crystal, symmetry, case, expt., theory, remark, ionization potential [eV]
GeSe, "R3̄m, #166", "2D sheet, 1 monolayer", "GeSe (orthorhombic layered, Pnma): ionisation energy 5.48 eV (XPS)", r2SCAN+rVV10, doubtful, 5.98
Li₂Ba₂SbBi(112̄0) surface, "P6̄m2, #187", 9.8 Å slab, -, DFT-HSE06, -, 3.41
α-LiN₃(010) surface, -, 6.6 Å slab, -, r2SCAN+rVV10, -, 6.13
Tl₂Se₃(010) surface, "C2/c, #15", 12.6 Å slab, -, DFT-PBEsol, -, 4.61